DFT results

compound	symmetry	case	theory	remark	result	lab value
Cs3LaLu2S6	Cm	-	hybrid DFT (HSE06)	-	calculated electronic band gap 3.3 eV	-
lanthanum yttrium oxide (LaYO3)	P-3m1, #164	uniaxial [0001] strain of +1%	DFT-PBEsol	-	strain-induced change in total energy 0.413 meV per atom; axial stress under uniaxial loading (tensile positive) 1.084 GPa	-
In3GaAl2P4As2	Cm	-	SevenNet-l3i5+D3(BJ) (machine-learned potential)	-	G_VRH 33.28 GPa; VRH-averaged elastic modulus E 85.32 GPa; highest zone-center phonon frequency of the computed cell 415.0 cm^-1; energy of mixing ΔE_mix (reference states: Ga2AlP2As and In2AlP2As, both in space group Cm) -7.018 meV per atom; Hill-averaged Poisson ratio 0.282; empirical Vickers hardness estimate 5.026 GPa	-
AuPd2	Immm	-	PET-OMAD-S (machine-learned potential)	without LO-TO splitting	highest phonon wavenumber at q = 0 (without LO–TO splitting) 182 cm^-1	-
TaNb2C3	P-62c	-	PET-OMAD-S (machine-learned potential)	-	θD from elastic constants 518.7 K	-
TiSTe	P-3m1, #164	(0001) biaxial strain, ε = -3%	DFT (LDA)	-	lowest Γ-point phonon frequency excluding acoustic modes (imaginary reported as negative) 46.83 cm^-1	-
D019 Fe3Sn	P63/mmc	+2.4% biaxial strain in the (0001) plane	SCAN+rVV10	-	calculated electronic band gap 0.0 eV	-
CuCdZnO3	P-3m1	-	DFT (r2SCAN)	-	near-Fermi-level density of states (DOS, window half-width ≈ 0.4 eV) 0.358 states/eV per atom; spin polarization near EF -98.21 %; largest single-site spin moment (m_max) 0.631 Bohr magnetons	-
Zn5InTe	P4/mmm	-	OFR2	-	near-Fermi-level density of states (DOS, window half-width ≈ 0.2 eV) 0.313 states/eV per atom	-
ordered Mg0.2Zn0.8Se0.6Te0.4	Cm, #8	-	HSE12s	-	calculated minimum vertical band gap 2.322 eV	-
yttrium gold telluride (Y2Au2Te)	P-6m2, #187	-	MACE-MPA-0 (machine-learned potential)	-	atomic volume 27 Å³/atom	-
Ti-Ta-Mo-Al compound Ti3TaMoAl	I4/mmm, #139	-	OFR2	-	formation energy from the elements -0.1 eV/atom	-
Ga4SbAs3	P-43m	-	DFT-PBEsol	-	atomic volume 24 Å³/atom	-
ordered NaInS1.5Se0.5	C2, #5	-	DFT-PBEsol	-	K0 27 GPa	-
Cs5RbCl2Br4	C2/m, #12	-	DFT-PBEsol	doubtful	hole effective mass (harmonic mean over directions) 1.623 m0	-
Ta-Sn compound TaSn	Cmmm, #65	-	hybrid DFT (HSE06)	-	calculated electronic band gap 0.0 eV	-
V-Ti compound VTi3	Fm-3m, #225	-	DFT (r2SCAN)	-	atomic volume 17 Å³/atom	-
barium phosphide (BaP2)	I4_1/amd, #141	-	DFT (r2SCAN)	-	atomic volume 25 Å³/atom	-
AlB2-type HfB2	P6/mmm	-	hybrid DFT (HSE06)	-	near-Fermi-level density of states (DOS, window half-width ≈ 0.2 eV) 0.088 states/eV per atom	-
BaCaBiSbO6	R3, #146	-	SOGGA11-X	-	calculated electronic band gap 5.2 eV	-
ordered Hg0.75Zn0.25Se0.25S0.5Te0.25	Cm, #8	-	hybrid DFT (HSE06)	-	formation energy from the elements -0.4 eV/atom	-
LaPdGa2Si	I4mm	-	DFT-PBEsol	-	lowest Γ-point phonon frequency excluding acoustic modes (imaginary reported as negative) 98.59 cm^-1; phonon-limited in-plane resistivity ρab at room temperature 23.75 μΩ cm; phonon-limited resistivity along the c axis at room temperature 23.01 μΩ cm; e-ph coupling constant 0.355; average distance an electron travels between collisions at room temperature 9.302 nm	-
FeB-type TiSi	-	-	DFT (LDA)	-	formation energy from the elements -0.9 eV/atom	formation enthalpy -143 kJ/mol (mass spectrometry)
YSeF	P4/nmm, #129	-	TASK	doubtful	hole effective mass (harmonic mean over directions) 0.538 m0	-